First-principles data

MACE-MPA-0 (machine-learned potential) gives PtGa in P2$_1$3 a formation energy of -0.66 eV/atom. As measured, it has a formation enthalpy of -115 kJ/mol, or -0.594 eV per atom (give or take 0.024, by direct synthesis calorimetry).